DFT results

crystal & symmetry & system & theory & result & lab value \\
\hline
half-Heusler TiCoSb & F-43m & - & r2SCAN & hole effective mass m_h* harmonically averaged over directions 0.708 m₀ & hole mass = 1.9 m_e (half-Heusler C1b, single crystal, heavy holes, ARPES) \\
antifluorite dilithium selenide & - & +1.6% axial strain along [001] at fixed cross-section & PBE & hole effective mass m_h* harmonically averaged over directions 0.591 m₀; elastic strain energy 0.919 meV/atom; stress along the uniaxial loading direction (positive for tension) 1.044 GPa & - \\
β-carborundum & - & external pressure of 6 GPa & GLLB-SC & hole effective mass m_h* harmonically averaged over directions 0.516 m₀ & SiC (3C, F-43m) at ambient pressure: hole mass = 0.45 m_e \\
BAlN2 & R-3m & - & r2SCAN & hole effective mass m_h* harmonically averaged over directions 0.658 m₀ & - \\